[r2SCAN] MgVCrO4 (C2/c): net magnetic moment = 0.00 μB/atom
[PBEsol] Fe5B2Si (I4/mcm, tetragonal), +0.75% uniaxial strain along [001]: net magnetic moment = 1.09 μB/atom; vs experiment: unstrained Fe5B2Si (tetragonal Cr5B3-type, I4/mcm): saturation moment per atom 1.169 μB (powder, 10 K, M(H) magnetisation)